DFT results

Calculations on NbSiAs in P4/nmm (-2% biaxial strain in the (001) plane) with GGA-PBEsol (remark: doubtful) yield a phonon-limited basal-plane resistivity at 300 K of 26.57 μΩ·cm, a phonon-induced electrical resistivity in the c direction at 300 K of 44.64 μΩ·cm, an electron-phonon coupling constant λ of 0.153 and an electron mean free path λ (300 K) of 18.37 nm. Experimentally, unstrained NbSiAs (P4/nmm) has a resistivity of 410 μΩ cm (300 K).